DFT results

- CaZr2TeO8 (Cmmm), +1.5% (001) biaxial strain: HSEsol theoretical band gap 3.93 eV
- GaAl2BP4 (Pmm2), at 3 GPa: HSE theoretical band gap 1.60 eV
- InAlTe3 (P21/m): DD-RSH-CAM theoretical band gap 1.38 eV
- GaAl2N3 (Immm), -0.8% uniaxial strain along [010]: GLLB-SC theoretical band gap 4.81 eV; vs experiment: GaAl2N3 (alloy, P63mc): band gap 4.87 eV (film, optical transmittance and reflectance)
- scheelite-type calcium molybdate: HSE theoretical band gap 5.07 eV; vs experiment: band gap 4.76 eV (single crystal, optical absorption edge)
- Co2HfSi2 (I4/mmm), +2.4% [100]/[001] shear strain: r²SCAN theoretical band gap 0.00 eV
- ordered Ta0.5Nb0.5Bi (Pmm2), -1% (010) biaxial strain: r²SCAN theoretical band gap 0.00 eV
- La2Zn2AsSbO2 (P4mm): AM05 (remark: doubtful: the gap is so narrow that the bands may be crossed or inverted) theoretical band gap 0.11 eV
- AlSiP (R3m), +2.25% biaxial strain in the (11-20) plane: HSE theoretical band gap 1.56 eV
- ordered GaAs0.5Sb0.5 (P-4m2), +0.75% (001) biaxial strain: B1WC theoretical band gap 0.70 eV; vs experiment: unstrained GaAs0.5Sb0.5 (alloy, F-43m): band gap 0.81 eV
- Sc2O2S (scandium oxysulfide) (P-3m1): HSE theoretical band gap 3.21 eV
- RbSbO2 (C2/c): TASK theoretical band gap 3.42 eV